DFT results

compound & space group & case & theory & remark & result & lab value \\
\hline
HgCl & Fdd2 & - & HSE06 & - & computed direct gap E$_{g}$^dir 3.66 eV & - \\
ordered BiOI$_{0.5}$Br$_{0.5}$ & P4/nmm & - & HSE06+D3 & - & mean atomic volume 21.6 A^3/atom & - \\
LiPtAl2 & Fm-3m & compare: elements & LDA & - & V$_{0}$ (LDA) 13.40 A^3/atom; formation energy in the local density approximation -0.877 eV atom⁻¹ & volume = 13.44 Å³/atom (diffraction) \\
Cr$_{2}$LiO$_{4}$ & P2/m & - & r2SCAN+U & - & E$_{f}$ -2.14 eV atom⁻¹ & - \\
HgIBr & Cmc2$_{1}$ & - & HSE06 & - & computed direct gap E$_{g}$^dir 3.20 eV & HgIBr (alloy, Cmc21): band gap = 2.7 eV (approximate absorption edge from UV-vis diffuse reflectance) \\
CuRbSb$_{2}$Te$_{4}$ & P2/m & - & r2SCAN+rVV10 & - & calculated density 5.71 g/cm^3; energy above the convex hull of competing phases 39 meV per atom; atomisation energy per atom 2.89 eV atom⁻¹ & - \\
KFeSe$_{2}$O$_{8}$ & C2/m & - & r2SCAN+U & - & maximum local magnetic moment 4.03 μB; magnetic polarization J 0.00 T; energy advantage of parallel spin alignment over the best alternative arrangement -9 meV per magnetic atom & - \\
PaTaO5 & Pmma & - & r2SCAN & - & relative mass increase Δm/m$_{0}$ for the first Si uptake step 12.0 % & - \\
Th$_{3}$Pb$_{7}$Si$_{6}$O$_{25}$ & P1 & - & r2SCAN & - & mean atomic volume 14.8 A^3/atom & - \\
PdSeS & P2$_{1}$ & - & vdW-DF3-opt2 & - & calculated density 5.90 g/cm^3; energy above the convex hull of competing phases 39 meV per atom & - \\
MnHg$_{2}$Cs$_{2}$S$_{4}$ & I$\bar{4}$ & - & PBE & - & mean atomic volume 37.6 A^3/atom & - \\
CaSnN2 & Pna21 & (100) surface, against: water & band alignment (HSE06, as a correction to r2SCAN) & - & HSE06 driving force for photocatalytic H₂ evolution at pH 7 1.60 eV; OER driving force of photogenerated holes at pH 7 from HSE06 -0.35 eV; lower of the HSE06 driving forces for hydrogen and oxygen evolution at pH 7 -0.35 eV & - \\
FeRb$_{2}$F$_{6}$ & I4/mmm & - & r2SCAN+U fit to orders, Monte Carlo & - & T$_{C}$ (energy-mapping method) 3 K & - \\
NaNi2O3 & P2/m & - & r2SCAN+U & the magnetic order is undecided & magnetic moment 0.00 μB per atom & - \\
BiGdCa & P6$_{3}$/mmc & - & PBE & - & calculated density 7.39 g/cm^3; energy above the convex hull of competing phases 159 meV per atom; atomisation energy per atom 3.27 eV atom⁻¹; DOS at the Fermi level 1.12 per eV per atom & - \\
Al$_{4}$LaCsSi$_{4}$ & P$\bar{3}$m1 & - & r2SCAN & - & calculated density 3.36 g/cm^3; atomisation energy per atom 4.03 eV atom⁻¹; DOS at the Fermi level 0.195 per eV per atom & - \\
LuLiO$_{2}$ & Pca2$_{1}$ & - & r2SCAN & - & computed energy band gap 5.24 eV & - \\
NaCl-type BaTe & - & start: HSE06 & G0W0@HSE06 & - & minimum direct G0W0 band gap (HSE06 starting point) 3.59 eV; E$_{g}$^dir − E$_{g}$ (HSE06+G0W0) 0.43 eV & - \\
PtSi$_{2}$B$_{2}$P$_{4}$ & P1 & - & PBE & - & mean atomic volume 14.7 A^3/atom & - \\
SnTe & Pnma & - & r2SCAN+rVV10 & - & calculated density 6.35 g/cm^3; energy above the convex hull of competing phases 13 meV per atom; atomisation energy per atom 3.26 eV atom⁻¹ & SnTe (Fm-3m): cohesive energy = 568 kJ/mol, or 2.94 eV per atom (heats of formation); SnTe (β, cubic, Fm-3m): density = 6.445 g/cm³ \\
NiBe5 & F-43m & no spin & r2SCAN & - & shear modulus μ 165 GPa; modulus of elasticity in tension 361 GPa & - \\
InHfCo$_{2}$ & Fm$\bar{3}$m & - & r2SCAN & - & magnetic moment 0.00 μB per atom & - \\
Al$_{3}$RuCa$_{2}$ & R$\bar{3}$m & spin-paired calculation & PBE & - & mean atomic volume 19.8 A^3/atom & - \\
MgPbO$_{3}$ & R3c & - & HSE06 & - & bulk modulus K at the HSE06 level 141 GPa; elastic shear modulus μ at the HSE06 level 75 GPa; E (HSE06) 191 GPa & - \\
NbSeI$_{3}$ & C2/c & - & HSE06 & - & computed direct gap E$_{g}$^dir 1.55 eV & - \\
Fe$_{2}$S$_{3}$ & Imm2 & - & r2SCAN & - & magnetic moment 0.00 μB per atom & - \\
CrCaTeO$_{6}$ & C2 & - & r2SCAN+U+rVV10 & - & E$_{f}$ -2.08 eV atom⁻¹ & - \\
CoO(OH)·H$_{2}$O & Cm & - & r2SCAN+rVV10 & - & calculated density 3.75 g/cm^3; atomisation energy per atom 4.08 eV atom⁻¹ & Co(OH)3 (phase not stated): density = 4.46 g/cm³ \\
BaTl4SnPo4 & R-3m & - & r2SCAN+rVV10 & - & mean atomic volume 38.4 A^3/atom & - \\
MgPbRb$_{2}$Br$_{6}$ & C2/m & gap: HSE06, wavelength: 589, thickness: 500 & an independent-particle absorption spectrum (r2SCAN, shifted to HSE06's gap) & - & computed blueshift of the optical absorption onset from the electronic band gap 0.02 eV; spread in the absorption edge across light polarizations 0.43 eV; α at λ = 589 nm 0.00 per μm; theoretical maximum solar cell efficiency for a film 500 nm thick 0.0 %; index of refraction at 589 nm 1.96; birefringence (λ = 589 nm) 0.017 & - \\
Pt$_{3}$Pa & P6$_{3}$/mmc & - & r2SCAN & - & incompressibility 219 GPa & - \\
Mn3Co6Sn2As & Cmcm & - & r2SCAN & - & magnetic moment 1.35 μB per atom & - \\